With HSE06, we obtain for neutral Ru_Ti in Ti₃Ru₂Sn₃ (P6̄2m) (24-atom supercell, elemental reference states) (remark: doubtful: it includes the strain energy of another functional's geometry) a formation energy of 1.79 eV.

With HSE06, we obtain for a LaAgCuGe₂(100) slab (I4̄m2) (4.3-Å-thick slab) a mean density of states in a window of roughly ±0.2 eV centred on E_F of 0.356 states/eV per atom.

Calculations on a Cd₅SSe₄(100) slab (I4̄) (19.1-Å-thick slab) with r2SCAN+D3(BJ)-ATM yield a calculated band gap of 0.81 eV.

Calculations on V4MoRh5 (P4/mmm) with HSE06 yield a formation energy of -0.42 eV/atom.

Calculations on a PbVO₃Cl(001) slab (Pnma) (7.1-Å-thick slab) with HISS+SOC yield a calculated min. direct gap of 4.023 eV. As measured, bulk PbVO3Cl (Pnma) has a band gap of 2.25 eV (powder, diffuse reflectance).

With MACE-MPA-0 (machine-learned potential), we obtain for ScZr₃O (Pm3̄m) a polycrystalline shear modulus in the Voigt-Reuss-Hill approximation of 57.51 GPa, an isotropic Young's modulus in the Voigt–Reuss–Hill (VRH) scheme of 146.1 GPa, an elastic stiffness constant C11 of 154.0 GPa, an elastic stiffness constant C12 of 81.63 GPa, an elastic stiffness constant C44 of 78.48 GPa and a ν_VRH of 0.270.

With HSE06, we obtain for Ga substituting for Cd (site 1 of 2) in Mg2CdZnO4 (Pm) (1 in 4) a calculated maximum bandgap in the neighbourhood of the Fermi energy of 2.357 eV and a calculated gap between the highest occupied and lowest unoccupied levels of 0.000 eV.

With vdW-DF, we obtain for a rock-salt strontium sulfide(110) slab (Fm3̄m) (8.4-Å-thick slab) a conduction band minimum below the vacuum level of 1.56 eV.

With HSE06, we obtain for Sc₂CuAgO₄ (P2/m) a V/N of 13.4 Å³ per atom.

Calculations on neutral S_Hg in BeCdHgS₃ (P3m1) (24-atom simulation cell) with PBEsol yield a net spin magnetic moment per cell of 1.998 μ_B and a maximum local spin moment of 0.576 μ_B.

Calculations on a sheet of germanium phosphide (P3̄m1) (1 monolayer) with rev-vdW-DF2 yield a conduction band minimum below the vacuum level of 4.70 eV.

With LDA, we obtain for a neutral Cd vacancy in cubic CsCdCl3 (Pm-3m) (40-atom cell) (remark: doubtful) a net spin magnetic moment per cell of 0.010 μ_B.

With PBEsol, we obtain for Pb4GeSe5 (I4) a lowest zone-centre optic mode frequency (negative when imaginary) of 24.55 cm^-1.

With PBEsol, we obtain for the (11-20) surface of KNaPH (P3m1) (7.4 Å film) an E_surf of 0.38 J/m^2.

With r2SCAN, we obtain for a neutral Cd vacancy (site 3 of 7) in Cd7ZnS5Se3 (P3m1) (48-atom cell) an average outward displacement of the defect's nearest neighbors of -0.071 Å and a largest displacement magnitude among host-lattice atoms of 0.154 Å.

With M11, we obtain for P_S (5-fold site) in CsLiMgS₂ (C2/m) (1 out of 12) (remark: doubtful) a calculated maximum bandgap in the neighbourhood of the Fermi energy of 6.389 eV.